DFT results

Compound; Symmetry; System; Method; Remark; Calculated energy gap [eV]; experiment
ScTi3Ag4; I4mm, #107; -; HSE12; -; 0.00; -
RuRh3; P-6m2, #187; -; HISS; -; 0.00; -
GaScIn2N4; Cm, #8; (100)-plane biaxial strain: +1%; DFT-LDA; -; 0.99; -
Ta3Ru4Cu; Pmmm, #47; uniaxial [001] strain of +4.5%; MN12-L; -; 0.00; -
Gd6TeO12; R-3, #148; -; HISS; -; 5.46; -
ottemannite (Sn2S3); Pnma; -; DFT (PBEsol); -; 0.41; band gap 1.1 eV (single crystal, XPS and inverse photoemission)
Au4Ag; C2/m, #12; -; BEEF-vdW; -; 0.00; -
AsOF; P-1, #2; at 4 GPa; DD-RSH-CAM; -; 6.21; -
SnSi7; I-42m, #121; at 4 GPa; HSE06 hybrid DFT; -; 0.94; -
zinc-blende BP; -; uniaxial [001] strain of -0.8%; r2SCAN meta-GGA; -; 1.25; unstrained BP (zinc blende, F-43m): band gap 2.0 eV
Na3AgO2; Ibam, #72; -; HSE06 hybrid DFT; -; 2.28; -
Sr5Se4Te; Immm, #71; uniaxial [001] strain of +2.4%; BEEF-vdW; -; 2.13; -
Bi2WO6; Aea2; at 2 GPa; DFT (PBEsol); doubtful: two programs disagree under PBEsol; 1.81; -
Y2AuPd; Fm-3m, #225; lattice fixed to that of Y2RhPd; HSEsol; -; 0.00; -
BeZnS2; P3m1, #156; -3% axial strain along [1-100] at fixed cross-section; PBEsol0; -; 4.52; -
Li2CdPbO4; I-42m; -; r2SCAN meta-GGA; doubtful: it relaxed to a cell whose proportions differ from the given one's by over 8%; 1.09; -
Sc2Se3; Fddd, #70; -; HSE06 hybrid DFT; -; 1.29; band gap 2.13 eV
wurtzite BeTe; P63mc; +1.5% biaxial strain in the (11-20) plane, other dimensions held; GLLB-SC; -; 3.41; unstrained BeTe (F-43m): band gap 2.8 eV
YSc5N4; C2/m, #12; -; DFT (PBEsol); -; 0.00; -
Ba2CaWO6; C2/m, #12; -; TPSS; -; 2.93; Ba2CaWO6 (I4/m): band gap 3.6 eV (powder, diffuse reflectance)
Rh2O3(II)-type In2O3; -; uniaxial [010] strain of +1.5%; sX-LDA; -; 2.21; unstrained In2O3 (Ia-3): band gap 2.8 eV (indirect)
ZrSnS3Se; P3m1, #156; -; rev-vdW-DF2; -; 0.52; -
LaAgCuAl3; P-6m2, #187; lattice fixed to that of LaAgCuZn3; HSE06 hybrid DFT; -; 0.00; -
CoNiTe2O2; P4mm; -2.4% biaxial strain in the (001) plane; DFT (PBEsol); -; 0.00; -
LiZrRhSn; F-43m, #216; -; evGW@r2SCAN; -; 1.75; -
NiSbSe; Pmn2_1, #31; lattice fixed to that of CuSbSe; PBEsol+DMFT; -; 0.00; -
HgZn4Te5; R3m; at 2 GPa; HSE06 hybrid DFT; -; 1.43; -
MgLaNi2Ga2; P-3m1, #164; -; DFT (PBEsol); -; 0.00; -
InAl4N2P3; R3m; +2% biaxial strain in the (10-10) plane; HISS+SOC; -; 0.81; -
In4BiSb3; I4mm, #107; at 2 GPa; sX-LDA; -; 0.00; -
CuAl2Se3Br; Cm; on the lattice of CuAl2Se3I; B3PW91; -; 2.64; -
wolframite InNbO4; -; at 2 GPa; HSE06 hybrid DFT; -; 4.92; -